Calculated properties

KCdYF6 (P312) was studied in DSH, where its theoretical direct band gap equals 11.52 eV. orthorhombic ordered Sn<sub>0.5</sub>Si<sub>0.5</sub>O<sub>2</sub> (Cmmm, orthorhombic) (at 10 gigapascals) was studied in SCAN, where its theoretical direct band gap equals 3.423 eV. Within DD-PBE0, tetragonal CsCaH<sub>2</sub>F (P4/mmm, tetragonal) is found to have a theoretical direct band gap of 5.644 eV. orthorhombic SnHfO<sub>4</sub> (Pmn2<sub>1</sub>, orthorhombic) was studied in HSE06, where its theoretical direct band gap equals 4.110 eV. Within GGA-PBEsol, orthorhombic LaScS<sub>3</sub> (Cmcm, orthorhombic) is found to have a theoretical direct band gap of 0.850 eV. tetragonal MgZn<sub>2</sub>O<sub>3</sub> (I4/mmm, tetragonal) (at 3 gigapascals) was studied in r²SCAN, where its theoretical direct band gap equals 3.577 eV. Measurements on MgZn2O3 (alloy, P63mc) find a band gap of 3.99 eV (film, optical transmission). 2H-carborundum (P6<sub>3</sub>mc, hexagonal) (+2.4% biaxial strain in (11-20), no Poisson relaxation) was studied in r2SCAN0, where its theoretical direct band gap equals 6.041 eV. In experiments on unstrained SiC (3C, F-43m), the smallest direct gap is 6.0 eV (298 K). tetragonal Ag<sub>2</sub>GaBSe<sub>4</sub> (I-4, tetragonal) was studied in GGA-PBEsol, where its theoretical direct band gap equals 0.850 eV. BeS (P-3m1) (on the lattice of BeSe) was studied in r2SCAN+rVV10, where its theoretical direct band gap equals 4.892 eV. rhombohedral Hg<sub>2</sub>Cd<sub>3</sub>S<sub>4</sub>Se (R3m, rhombohedral) (+3% biaxial strain in (0001), no Poisson relaxation) was studied in HISS, where its theoretical direct band gap equals 1.081 eV, its E<sub>strain</sub> equals 19.62 meV per atom and its mean biaxial stress (tension positive) equals 3.805 GPa. half-Heusler YPdSb (F-43m) was studied in HSE06, where its theoretical direct band gap equals 1.359 eV. Within HSE06, hexagonal BaP (P-6m2, hexagonal) is found to have a theoretical direct band gap of 1.246 eV.